1. CaTeO4 (Pbcn), ion: Cu, by: interstitial, directions: 1: a learned potential (on structures that it relaxed and DFT didn't) copper interstitial migration energy along the most favorable pathway (machine-learning potential) 0.961 eV
2. tetragonal CaSiP₂ (P4₁2₁2, no. 92), gap: HSE06, wavelength: 589, thickness: 500: r2SCAN with independent particles and HSE06's gap, at long wavelengths independent-particle refractive index in the long-wavelength limit 2.92, independent-particle birefringence Δn in the long-wavelength limit 0.029
3. monoclinic Rh₂Y₆C (P2₁/c, no. 14): r2SCAN meta-GGA B0 65 GPa
4. Na2Sn2Se3 (I213): r2SCANh computed minimum direct energy gap 1.62 eV, computed Eg^SOC 1.42 eV, density 4.48 g/cm^3, energy above the lowest-energy combination of other phases 52 meV/atom
5. triclinic Sn₂₄Ge₇O₄₀C (P1, no. 1), nonmagnetic calculation: r2SCANh formation enthalpy -1.42 eV/atom
6. orthorhombic Sn₃K₄Se₈ (Ccce, no. 68): r2SCAN meta-GGA clamped-ion permittivity ε∞ computed with the r2SCAN functional 5.08
7. monoclinic Th₃Y (C2/m, no. 12): r2SCAN meta-GGA density 10.12 g/cm^3, energy above the lowest-energy combination of other phases 45 meV/atom, cohesive energy 5.44 eV/atom, DOS at EF 1.34 per eV per atom
8. rhombohedral CuLi₃F₆ (R-3, no. 148): r2SCAN+U+rVV10 shear modulus G 29 GPa, Young's modulus 75 GPa
9. triclinic Cr₈CoMg₃F₄₈ (P-1, no. 2): r2SCAN+U+rVV10 formation enthalpy -2.53 eV/atom
10. orthorhombic HfSbTe(011) surface (Immm, no. 71): r2SCAN+rVV10 work function 4.82 eV
11. rhombohedral SnIn₂Te (R3m, no. 160): r2SCAN+rVV10 average volume per atom 36.0 Å³/atom
12. orthorhombic Pt₂Ta (Cmcm, no. 63): r2SCAN meta-GGA shear modulus G 85 GPa, Young's modulus 231 GPa
13. monoclinic V₂FeO₆ (C2/c, no. 15): r2SCAN+U density 3.43 g/cm^3, energy above the lowest-energy combination of other phases 15 meV/atom
14. orthorhombic Fe₂Sr₃O₅ (Immm, no. 71): r2SCAN meta-GGA largest atomic magnetic moment 3.30 μB, volume magnetization μ0M 0.00 T, ferromagnetic stabilization energy relative to the lowest competing magnetic order -120.8 meV per magnetic atom; vs experiment: ordered moment = 2.76 μB (for Fe, at 1.4 K, by neutron diffraction, on a powder)
15. SrAlGeH (P3m1): an optimally tuned hybrid (PBE-based, with a spin-orbit correction) computed difference between the minimum direct gap and the fundamental gap with the optimally tuned hybrid functional 0.64 eV
16. monoclinic Pb₂GeTe₂Se₂ (P2₁/m, no. 11): HSE06 hybrid DFT computed minimum direct energy gap 0.35 eV